Calculated properties

caesium hexafluorobromate (#148) by PBEsol (remark: without LO-TO splitting) -> highest zone-center phonon frequency 551 cm⁻¹ [observed: highest zone-centre phonon = 562 cm⁻¹ (powder, Raman)]
KCaZrTaO6 (#216) by AM05 (remark: without LO-TO splitting) -> highest zone-center phonon frequency 905 cm⁻¹
YCu (Pm-3m), on the lattice of YRh by PBE (remark: without LO-TO splitting) -> highest zone-center phonon frequency 154 cm⁻¹
Hf3Cr3CN5 (#156) by PET-OMat-S (machine-learned potential) (remark: without LO-TO splitting) -> highest zone-center phonon frequency 612 cm⁻¹
La5N4P (C2/m) by PET-MAD-S 1.6 (machine-learned potential) (remark: without LO-TO splitting) -> highest zone-center phonon frequency 398 cm⁻¹
hafnium titanium telluride HfTiTe4 (#65) by MACE-MPA-0 (machine-learned potential) (remark: without LO-TO splitting) -> highest zone-center phonon frequency 201 cm⁻¹
MnPtNi (P3m1) by PET-OMat-S (machine-learned potential) (remark: not the ground state; without LO-TO splitting) -> highest zone-center phonon frequency 272 cm⁻¹
titanium tantalum vanadium carbide Ti4Ta3VC8 (#12) by PET-OMAD-S (machine-learned potential) (remark: without LO-TO splitting) -> highest zone-center phonon frequency 736 cm⁻¹